V2MgO6 [C2/m, monoclinic], -0.8% biaxial strain in the (001) plane / DFT-HSE06 (remark: doubtful: this method may have relaxed the cell to another structure than the given one) / theoretical band gap 4.21 eV
LaCsTe2 [R3m, rhombohedral] / DFT-r2SCAN (remark: without LO-TO splitting) / top optical phonon 141 cm⁻¹
CuSrO2 [P4/mmm, tetragonal], on the lattice of CaCuO2 / BLYP (remark: without LO-TO splitting) / top optical phonon 523 cm⁻¹ [measured: unstrained CuSrO2 (Cmcm): highest zone-centre phonon = 580 cm⁻¹ (single crystal, polarized far-infrared reflectivity fit)]
CuNi [Pm-3m, cubic], on the lattice of PdCu / DFT-r2SCAN (remark: without LO-TO splitting) / top optical phonon 185 cm⁻¹
NbGaBa2O6 [Fm-3m, cubic], -3% biaxial strain in the (111) plane / DFT-PBEsol (remark: without LO-TO splitting) / top optical phonon 814 cm⁻¹
YTeF [C2/m] / r²SCAN+D3(BJ)-ATM / volume 24.2 Å³ per atom
Al4Ga2N5P [P3m1, trigonal] / PET-OMat-S (machine-learned potential) / volume 12.3 Å³ per atom
SrSeO4 [I4_1/a, tetragonal] / DFT-r2SCAN / static permittivity 9.0
AuYO2 [R-3m, rhombohedral] / DFT-PBEsol / static permittivity 11.9
YScV2O8 [I-4] / HSE06+BSE / binding energy of the lowest direct exciton 1.077 eV / energy of the lowest bright exciton 3.468 eV / refractive index at 589 nm with excitons 2.333
Al2NP [P3m1, trigonal] / MACE-MPA-0 (machine-learned potential) / elastic constant C44 47.73 GPa / Poisson's ratio (Hill average) 0.319 / Vickers hardness (empirical estimate) 7.225 GPa / longitudinal speed of sound in a polycrystal 8.170 km/s / transverse speed of sound in a polycrystal 4.212 km/s / elastic Debye temperature 566.5 K
BeTe [F-43m], +1.5% uniaxial strain along [001], other dimensions held / DFT-PBEsol / energy relative to the unstrained cell 1.329 meV/atom / uniaxial stress, positive in tension 1.497 GPa
Li2CsBr3 [P-4m2, tetragonal] / PET-OMAD-S (machine-learned potential) / volume 28.9 Å³ per atom
HfTi3CN3 [Pm-3m] / DFT-PBEsol / Poisson's ratio (Hill average) 0.212 / longitudinal speed of sound in a polycrystal 8.476 km/s / transverse speed of sound in a polycrystal 5.125 km/s / elastic Debye temperature 781.8 K
Hg3ZnSe2STe [Pm, monoclinic] / Stillinger-Weber (force field) / transverse speed of sound in a polycrystal 1.667 km/s / elastic Debye temperature 185.3 K
Pb3ZnSTe3 [R3m] / DFT-PBEsol / lowest optical phonon at the zone centre (negative if imaginary) 33.72 cm⁻¹
Rh2NiScB2 [Cccm, orthorhombic] / optB88-vdW / energy of formation -0.58 eV per atom
Ag4ScMg3 [P4/mmm, tetragonal] / MACE-MPA-0 (machine-learned potential) / bulk modulus 59 GPa
Mn2HfO6 [P-31m, trigonal] / DFT-PBEsol (remark: not the ground state) / hole mass (harmonic mean over directions) 1.472 m_e / largest spin moment on one atom 2.492 μB
MgLa2HfO6 [R3] / DFT-PBEsol / elastic constant C13 56.27 GPa / elastic constant C33 123.5 GPa / elastic constant C44 70.34 GPa / Poisson's ratio (Hill average) 0.280 / longitudinal speed of sound in a polycrystal 5.080 km/s / transverse speed of sound in a polycrystal 2.808 km/s
Zn2Mg2SeS3 [C2, monoclinic] / evGW0@r²SCAN / theoretical band gap 4.32 eV
PdAu2Zn2 [R-3m], at 1.5 GPa / DFT-r2SCAN / lattice constant a 4.299 Å / lattice constant c 14.33 Å / density 13.71 g/cm³ / mean distance to the nearest neighbour 2.618 Å / shortest distance from Au to its first shell of neighbours 2.610 Å / longest distance from Au to its first shell of neighbours 3.266 Å
AlCuPt [P-3m1, trigonal] / DFT-PBEsol (remark: without LO-TO splitting) / top optical phonon 311 cm⁻¹
Cs2SrMnI2Br4 [I4/mmm] / MACE-MPA-0 (machine-learned potential) (remark: without LO-TO splitting) / top optical phonon 159 cm⁻¹
GaSe [Cm] / evGW0@r²SCAN / theoretical band gap 1.73 eV [measured: GaSe (P-6m2): band gap = 2.0 eV (300 K)]
Ga2Cu2ScY [P-3m1, trigonal], at 3 GPa / DFT-PBEsol / lowest optical phonon at the zone centre (negative if imaginary) 86.66 cm⁻¹
KNaZr2O6 [Cm] / r²SCAN+D3(BJ) (remark: doubtful: the cell and its end members may not have kept one structure) / energy of mixing from KZrO3 and NaZrO3 in the C2/m structure 7.885 meV/atom
SnY [P2_1/m, monoclinic] / r²SCAN+D3(BJ) / theoretical band gap 0.00 eV
Zn2Mg3Te5 [I-4m2, tetragonal], +1.5% uniaxial strain along [001] / DFT-PBEsol (remark: without LO-TO splitting) / top optical phonon 296 cm⁻¹
Ag8Cu [I4/mmm, tetragonal] / EAM (force field) / bulk modulus 112 GPa
GeSi5C2 [Pmm2, orthorhombic], +1.2% uniaxial strain along [100] / HISS / volume 14.7 Å³ per atom
Ba4SrAu2O8 [I4/mmm] / MACE-MPA-0 (machine-learned potential) / elastic constant C11 95.92 GPa / elastic constant C12 96.49 GPa / elastic constant C13 30.22 GPa / elastic constant C33 146.0 GPa / elastic constant C44 21.92 GPa